At the r2SCAN level, TiFe₆Al₆ in Immm shows a computed band gap of 0.00 eV.
At the HSE06 level, FrPbI₂Br in P4/mmm shows a computed band gap of 1.82 eV.
At the HSE06 level, AuInZrTe₃ in Cmcm shows a computed band gap of 0.00 eV.
At the HSE06 level, Lu₂Zr₂O₇ in C2/m shows a computed band gap of 5.82 eV.
According to HSE06, BaInIO₆ in P312 has a computed band gap of 4.12 eV.
According to HSE06, CaY₂S₃ in P3̄m1 has a computed band gap of 0.00 eV.
When KAg3Se2 (C2/m) is measured, the band gap is 1.0 eV (powder, UV-vis spectroscopy). According to HSE06, KAg₃Se₂ in C2/m has a computed band gap of 0.75 eV.
At the r2SCAN+U level, CsMnInF6 in Imma shows a computed band gap of 2.47 eV.
At the HSE06 level, Ag₂AlGeSe₄ in I4̄ shows a computed band gap of 0.00 eV.
According to HSE06, MnCrO₄ in Cmcm has a computed band gap of 1.41 eV.
According to r2SCAN, Ra₂Mn₂OSe₂F₂ in I4/mmm has a computed band gap of 1.46 eV.
According to HSE06, GeAsP in P1 has a computed band gap of 1.37 eV.
According to HSE06, CsK₂CdH₅ in I4/mcm has a computed band gap of 3.85 eV.
According to r2SCAN, Ca₂AgGa₅ in Cmcm has a computed band gap of 0.00 eV.
According to r2SCAN+rVV10, C₂₀H₁₂ClNO₄S in P1̄ has a computed band gap of 2.48 eV.
According to HSE06, CrAsS₄ in C2/m has a computed band gap of 0.63 eV.
According to HSE06, NaLi₂RhH₆ in P3̄m1 has a computed band gap of 3.92 eV.
Measurements on Ca2ZnN2 (crystalline Ca2ZnN2, I4/mmm) find a band gap of 1.6 eV (powder). At the HSE06 level, Ca2ZnN2 in C2/m shows a computed band gap of 1.31 eV.
According to HSE06, Rb₂PtF₄ in P4/mmm has a computed band gap of 4.05 eV.
According to HSE06, K₂Cu₂TeO₆ in C2/m has a computed band gap of 3.87 eV.
In the lab, LaPt3P (antiperovskite-based tetragonal, P4/nmm) shows a band gap of 0 eV (a metal, no gap). According to HSE06, LaPt₃P in P4mm has a computed band gap of 0.00 eV.
At the HSE06 level, InSnSb in P3m1 shows a computed band gap of 0.00 eV.
At the r2SCAN level, Au₆Bi₅ in Cmmm shows a computed band gap of 0.00 eV.
Experimentally, Li2SrSnS4 (I-42m) has a band gap of 3.1 eV (powder, optical absorption edge). At the HSE06 level, Li2SrSnS4 in I-42m shows a computed band gap of 3.64 eV.
According to HSE06, Pd₂TiSn in I4/mmm has a computed band gap of 0.00 eV.
According to HSE06, TlMnIO6 in P312 has a computed band gap of 2.72 eV.
At the HSE06 level, Ba₂ZnSbN in P2₁/m shows a computed band gap of 0.98 eV.
At the HSE06 level, Na₃PaNp₂S₆ in C2/m shows a computed band gap of 0.00 eV.
At the HSE06 level, C₆H₆Br₂ in P3₂21 shows a computed band gap of 2.96 eV.
According to HSE06, HgFePuO₆ in P3̄1c has a computed band gap of 2.02 eV.
According to HSE06, AgBSe₂ in P1̄ has a computed band gap of 1.67 eV.
According to HSE06, Cd(BF4)I in C2/m has a computed band gap of 4.13 eV.